## CoCuTe4 (P21/c, No. 14), +1.5% biaxial strain in the (001) plane
PW91 results
volume: 23 Å³ per atom

## antiperovskite Sc3TlC
PET-OMat-S (machine-learned potential) results
volume: 19 Å³ per atom

## NbRuB (P-62m, No. 189), -3% uniaxial strain along [11-20]
PBE results
volume: 12 Å³ per atom

## CuMgSe2 (R3m, No. 160), +1% uniaxial strain along [0001]
PET-OMat-S (machine-learned potential) results
volume: 24 Å³ per atom

## IrNi2Cu2 (I4/mmm, No. 139)
PBEsol results
volume: 12 Å³ per atom

## HfPtS4 (P2/m, No. 10)
PBE+D3(BJ) results
volume: 20 Å³ per atom

## InAlB2N4 (Pm), +2% biaxial strain in the (010) plane
r²SCAN results
volume: 11 Å³ per atom

## LaBiAl2O6 (I-42m, No. 121), +1.5% biaxial strain in the (001) plane
CHGNet 0.3.0 (machine-learned potential) results
volume: 11 Å³ per atom

## SrCr3Bi4O12 (Im-3, No. 204)
PBE+U results
volume: 14 Å³ per atom

## La2SSe2 (P-6m2, No. 187), -1.5% biaxial strain in the (10-10) plane
PBE+D4 results
volume: 34 Å³ per atom

## Cd2Hg2SeTe3 (R3m, No. 160)
Stillinger-Weber (force field) results
volume: 32 Å³ per atom

## ordered CdSe0.5Te0.5 (P3m1, No. 156), +2.4% biaxial strain in the (0001) plane
PBE+D3(BJ) results
volume: 33 Å³ per atom

## WMoIrPt (Pmm2)
PBE results
volume: 15 Å³ per atom

## SiP2O7 (P63/m), +1% biaxial strain in the (0001) plane
PET-OMAD-S (machine-learned potential) results
volume: 12 Å³ per atom
experimental value: unstrained SiP2O7 (P21/c): volume = 10.88 Å³/atom (diffraction)

## ordered Ge0.375Si0.625 (Cm, No. 8), +3% uniaxial strain along [100]
Tersoff (force field) results
volume: 21 Å³ per atom

## HfZrTiN3 (Imm2, No. 44), +1.6% uniaxial strain along [100]
r²SCAN results
volume: 11 Å³ per atom